Formula & Space group & System & experimental value & Theory & Remark & Result \\
\hline
L10 titanium aluminide & - & - & - & EAM (force field) & - & lowest zone-center optical phonon frequency (negative if imaginary) 272.4 cm-1 \\
chalcopyrite LiGaTe2 & I-42d & at 1 GPa & LiGaTe2 (I-42d) at ambient pressure: highest zone-centre phonon = 340 cm⁻¹ (Raman and infrared spectra) & DFT-PBEsol & without LO-TO splitting & maximum zone-center phonon frequency (no LO-TO splitting) 344 cm-1 \\
alpha-CsHF2 & I4/mcm & - & density = 3.86 g/cm³ (tetragonal, 298 K), a = 6.14, c = 7.84 Å (α, 313 K) & DFT-PBEsol & - & calculated density 3.975 g/cc; ⟨d$_{NN}$⟩ 1.627 Å; a 6.111 Å; unit-cell edge length c 7.692 Å; average distance from the Cs site to its 8 nearest neighbors 3.065 Å \\
AlBNAs & R3m & - & - & DFT-PBEsol & - & elastic stiffness constant C$_{33}$ 348.5 GPa; elastic stiffness constant C$_{44}$ 70.40 GPa; ν$_{VRH}$ 0.226; longitudinal wave velocity of the polycrystalline aggregate 8.253 km s⁻¹; polycrystalline transverse sound velocity 4.910 km s⁻¹; elastic Debye temperature θ$_{D}$ 699.3 K \\
rock salt tantalum monocarbide & Fm$\bar{3}$m & (001)-plane biaxial strain: +1% & unstrained TaC (Fm-3m): plasma energy = 7.9 eV (fit to optical phase data) & DFT-PBEsol & - & density of states within about 0.2 eV of the Fermi energy 0.319 states/eV per atom; mean carrier speed at the Fermi energy 9.458 10⁵ m/s; ħω_p (directional average) 8.206 eV; ω$_{p}$ (basal plane) 8.202 eV; c-axis Drude plasma frequency 8.214 eV; directionally averaged resistivity–mean free path product 6.995 10⁻¹⁶ Ω m² \\
divanadium carbide (V$_{2}$C) & P$\bar{3}$m1 & - & - & DFT-PBEsol & without LO-TO splitting & maximum zone-center phonon frequency (no LO-TO splitting) 704 cm-1 \\
HfMoC & R3m & - & - & DFT-r2SCAN & - & cell volume per atom 14 Å3/atom \\
PtCu$_{3}$ & Pm$\bar{3}$m & (111)-plane biaxial strain: +1.5% & unstrained PtCu3 (Pm-3m): resistivity = 2.7 μΩ cm (298 K, ordered, phonon part only) & DFT-PBEsol & - & electron-phonon resistivity at 300 K 3 uOhm cm \\
Nb$_{2}$CGa & P6$_{3}$/mmc & in the Nb$_{2}$CP lattice & - & BLYP & - & computed bandgap 0.0 eV \\
rubidium telluride (Rb$_{2}$Te) & Fm$\bar{3}$m & in the K$_{2}$Te lattice & unstrained Rb2Te (phase not stated): band gap = 3.3 eV & GW (G0W0 from PBE) & - & computed bandgap 3.6 eV \\
zinc blende aluminum arsenide & - & -1.6% uniaxial strain parallel to [001] & - & PBE+D3 & - & lowest zone-center optical phonon frequency (negative if imaginary) 351.6 cm-1 \\
AlB2-type titanium diboride & P6/mmm & -2.4% uniaxial strain parallel to [1$\bar{1}$00] & - & DFT-PBEsol & without LO-TO splitting & maximum zone-center phonon frequency (no LO-TO splitting) 972 cm-1 \\